Simulation summary

Sr2ZnPAs (110) surface (space group Cmc21, no. 36), 8.2-Å-thick slab
functional: DFT (PBEsol)
electron affinity χ: 1.97 eV

Al6PAs5 (100) surface (space group C2, no. 5), 12.0-Å-thick slab
functional: r2SCAN meta-GGA
electron affinity χ: 4.25 eV

HfPt4S4Se6 (space group C2/m, no. 12), sheet, 1L
functional: r2SCAN meta-GGA
electron affinity χ: 4.59 eV

Al5PAsSb3 (space group Imm2), (100) surface, 8.4 Å film
functional: sX-LDA
electron affinity χ: 4.29 eV

zirconium fluoride ZrF4 (space group Ccce, no. 68), sheet, 1L
functional: r²SCAN+D3(BJ)-ATM
electron affinity χ: 4.04 eV

ordered In0.5Ga0.5Se (space group P3m1, no. 156), sheet, 3 ML
functional: rev-vdW-DF2
remark: doubtful
electron affinity χ: 4.82 eV

indium zirconium iodide In2ZrI6 (space group R-3, no. 148), sheet, 3 ML
functional: HSE06 hybrid DFT
electron affinity χ: 3.97 eV

Ba2CN2Br2 (010) surface (space group C2/m, no. 12), 6.9-Å-thick slab
functional: r²SCAN+SOC
electron affinity χ: 1.25 eV

aluminum oxide Al2O3 (space group P63/mmc, no. 194), (10-10) surface plane, 5.2-Å-thick slab
functional: sX-LDA
electron affinity χ: 3.39 eV
experimental value: Al2O3 (phase not stated): electron affinity = 1 eV

CaTlTeI (space group R3m, no. 160), sheet, 2 ML
functional: r2SCAN meta-GGA
remark: doubtful
electron affinity χ: 5.20 eV

strontium scandium oxide Sr2Sc2O5 (space group C2/m, no. 12), (110) surface plane, 7.7-Å-thick slab
functional: SCAN
electron affinity χ: 0.77 eV

Ca2ZrSnS6 (space group P21/c), (010) surface, 10.5 Å film
functional: DFT (PBEsol)
electron affinity χ: 5.16 eV

Li2YO6I (11-20) surface (space group R-3, no. 148), 10.3-Å-thick slab
functional: SG4
electron affinity χ: 4.86 eV

In5N4P (11-20) surface (space group R3m, no. 160), 5.4-Å-thick slab
functional: DFT-LDA
electron affinity χ: 4.75 eV

actinium gallium fluoride AcGaF6 (space group R-3m, no. 166), (11-20) surface plane, 7.1-Å-thick slab
functional: HISS
electron affinity χ: 2.08 eV

La2LuScO6 (space group P3m1), (11-20) surface, 3.7 Å film
functional: HSE06 hybrid DFT
electron affinity χ: 1.00 eV

monoclinic CsSnCl3 (001) surface (space group P21/c, no. 14), 15.3-Å-thick slab
functional: HSE06 hybrid DFT
electron affinity χ: 2.72 eV
experimental value: CsSnCl3 (Pm-3m): electron affinity = 3.47 eV (film, IPES aligned with DFT DOS)

MgCu2SiS4 (100) surface (space group I-42m, no. 121), 13.4-Å-thick slab
functional: DFT-LDA
electron affinity χ: 4.82 eV

Ba2YO3F (100) surface (space group P4/nmm, no. 129), 8.7-Å-thick slab
functional: TM
electron affinity χ: 1.27 eV

Lu2MoO6 (space group I-42m), (101) surface, 3.9 Å film
functional: HSE06 hybrid DFT
electron affinity χ: 2.60 eV

In4GaP4As (100) surface (space group I-4m2, no. 119), 6.2-Å-thick slab
functional: r2SCAN meta-GGA
electron affinity χ: 4.68 eV

barium molybdenum oxide BaMoO4 (space group P21/m, no. 11), (100) surface plane, 13.8-Å-thick slab
functional: DFT (PBEsol)
electron affinity χ: 2.09 eV

calcium vanadium oxide Ca2VO4, (010) film, around 14 Å in thickness, indices relative to the ordered structure's axes, outermost Ca exchanged for Pb
functional: r2SCAN meta-GGA
electron affinity χ: 3.78 eV

InAl2NAs2, (11-20) film, around 8 Å in thickness, indices relative to the ordered structure's axes, outermost As exchanged for P
functional: r2SCAN meta-GGA
electron affinity χ: 4.37 eV